Computed values

Within r²SCAN, Ag2In (Pnma, #62) (non-spin-polarized) is found to have an atomic volume of 19 Å³ per atom. SrReO3 (Pm-3m, #221) was studied in r²SCAN, where its atomic volume equals 13 Å³ per atom. Experiment gives LuTe (Fm-3m) a volume of 26.48 Å³/atom (diffraction). Within PBE, B1 lutetium monotelluride is found to have an atomic volume of 28 Å³ per atom. Within r²SCAN, HfInB (P-3m1) (no spin) is found to have an atomic volume of 16 Å³ per atom. When UIr3B2 (P6/mmm) is measured, the volume is 13.24 Å³/atom (diffraction). Within r²SCAN, UIr3B2 (P6/mmm, #191) is found to have an atomic volume of 14 Å³ per atom. In2VI4 (Pbam) was studied in PBE, where its atomic volume equals 40 Å³ per atom. Within r²SCAN, NbVO5 (P-1, #2) is found to have an atomic volume of 13 Å³ per atom. In the lab, Lu6MoSb2 (P-62m) shows a volume of 25.83 Å³/atom (diffraction). Lu6MoSb2 (P-62m, #189) was studied in PBE, where its atomic volume equals 26 Å³ per atom. Within PBE, HfTi2N3Br3 (P21/m) is found to have an atomic volume of 22 Å³ per atom. Within r2SCAN+rVV10, CaThI4 (P3m1, #156) is found to have an atomic volume of 38 Å³ per atom. Measurements on CoTe2 (Pnnm) find a volume of 21.60 Å³/atom (diffraction). marcasite-type cobalt ditelluride was studied in r²SCAN, where its atomic volume equals 22 Å³ per atom. SrPdIn (Pnma, #62) was studied in r²SCAN, where its atomic volume equals 25 Å³ per atom. In experiments on Mo6Co7 (R-3m), the volume is 12.90 Å³/atom (diffraction). Within PBE, Mo6Co7 mu phase is found to have an atomic volume of 13 Å³ per atom. Pt3Au (R-3m, #166) was studied in r²SCAN, where its atomic volume equals 16 Å³ per atom. Within PBE, Zr6FeSb (Fm-3m, #225) is found to have an atomic volume of 21 Å³ per atom. Within r2SCAN+rVV10, RbRuOF4 (P2_1/m, #11) is found to have an atomic volume of 15 Å³ per atom.